{"compound": "monoclinic AlSe3Y", "space_group": "Pm", "method": "hybrid DFT (HSE06)", "calculated band gap [eV]": 2.47}
{"compound": "CsGdMnSe3", "space_group": "Cmcm", "method": "hybrid DFT (HSE06)", "calculated band gap [eV]": 2.95}
{"compound": "tetragonal Cl15FePa6", "space_group": "I4/mmm", "method": "hybrid DFT (HSE06)", "calculated band gap [eV]": 0.99}
{"compound": "triclinic CuLa4O12Rh2Zn", "space_group": "P-1", "method": "r²SCAN+U", "calculated band gap [eV]": 0.08}
{"compound": "triclinic BiCuMo2O8", "space_group": "P1", "method": "hybrid DFT (HSE06)", "calculated band gap [eV]": 1.80}
{"compound": "LuOCl", "space_group": "R-3m", "method": "r²SCAN+rVV10", "calculated band gap [eV]": 4.92}
{"compound": "orthorhombic Bi2Co2NbSc", "space_group": "Pmn21", "method": "hybrid DFT (HSE06)", "calculated band gap [eV]": 1.04}
{"compound": "monoclinic RbSe5Tl", "space_group": "Cm", "method": "hybrid DFT (HSE06)", "calculated band gap [eV]": 1.22}
{"compound": "monoclinic Ag2Cs3RbSb2", "space_group": "Pm", "method": "hybrid DFT (HSE06)", "calculated band gap [eV]": 1.69}
{"compound": "monoclinic BaF12V2", "space_group": "C2", "method": "hybrid DFT (HSE06)", "calculated band gap [eV]": 4.98}
{"compound": "hexagonal CaMnO3", "space_group": "P6322", "measured": "CaMnO3 (Pnma): optical gap 1.55 eV (at room temperature, from the onset of optical conductivity)", "method": "r²SCAN+U", "calculated band gap [eV]": 2.92}
{"compound": "monoclinic Ce3N6Pu2Th", "space_group": "C2/m", "method": "hybrid DFT (HSE06)", "calculated band gap [eV]": 0.00}
{"compound": "rhombohedral BeF12Rb2Zn3", "space_group": "R-3m", "method": "hybrid DFT (HSE06)", "calculated band gap [eV]": 0.00}
{"compound": "monoclinic O2SbV", "space_group": "C2/m", "method": "hybrid DFT (HSE06)", "calculated band gap [eV]": 0.00}
{"compound": "tetragonal AsNiRh", "space_group": "P4/nmm", "method": "hybrid DFT (HSE06)", "calculated band gap [eV]": 0.00}
{"compound": "triclinic C15H12N4OS", "space_group": "P-1", "method": "hybrid DFT (HSE06)", "calculated band gap [eV]": 3.56}
{"compound": "triclinic C10H12Cl2CuN4O2", "space_group": "P-1", "method": "hybrid DFT (HSE06)", "calculated band gap [eV]": 2.47}
{"compound": "triclinic BH3O3", "method": "hybrid DFT (HSE06)", "calculated band gap [eV]": 8.18}
{"compound": "FrSbTeO6", "space_group": "Imma", "method": "hybrid DFT (HSE06)", "calculated band gap [eV]": 2.48}
{"compound": "triclinic C10H10BrNS", "space_group": "P-1", "method": "hybrid DFT (HSE06)", "calculated band gap [eV]": 3.48}
{"compound": "Li4(O2)9", "space_group": "P21/c", "method": "DFT (r2SCAN)", "calculated band gap [eV]": 0.19}
{"compound": "monoclinic AlCsP2S3Se4", "space_group": "C2", "method": "hybrid DFT (HSE06)", "calculated band gap [eV]": 2.99}
{"compound": "Ca2PdSi", "space_group": "P21/m", "method": "hybrid DFT (HSE06)", "calculated band gap [eV]": 0.00}
{"compound": "tetragonal CaP2Si", "space_group": "P41212", "method": "hybrid DFT (HSE06)", "calculated band gap [eV]": 1.72}
{"compound": "rhombohedral Cs2F12RhZn3", "space_group": "R-3m", "method": "DFT (r2SCAN)", "calculated band gap [eV]": 0.00}
{"compound": "tetragonal AlCu2GaNi2Zr2", "space_group": "P-4m2", "method": "DFT (r2SCAN)", "calculated band gap [eV]": 0.00}
{"compound": "cubic Cl6CrCs2In", "space_group": "Fm-3m", "method": "hybrid DFT (HSE06)", "calculated band gap [eV]": 1.69}
{"compound": "tetragonal MoO6Ta2", "space_group": "P42/mnm", "method": "hybrid DFT (HSE06)", "calculated band gap [eV]": 1.18}
{"compound": "C6H15BrN3NaO3", "space_group": "P31c", "method": "hybrid DFT (HSE06)", "calculated band gap [eV]": 5.84}
{"compound": "CsNaCdS2", "space_group": "I-4m2", "method": "r²SCAN+rVV10", "calculated band gap [eV]": 2.21}
{"compound": "triclinic C28H28CuN2O8", "space_group": "P-1", "method": "hybrid DFT (HSE06)", "calculated band gap [eV]": 2.87}
{"compound": "monoclinic F6NaPuTl2", "space_group": "C2/m", "method": "hybrid DFT (HSE06)", "calculated band gap [eV]": 2.28}